Simulation summary

Within OFR2, khatyrkite (Al2Cu) is found to have a compression modulus of 110 GPa. Measurements on Al2Cu (I4/mcm) find a bulk modulus of 117 GPa (powder, equation of state fit).

Within r²SCAN, cubic Cr3Si in Pm-3n is found to have a compression modulus of 147 GPa.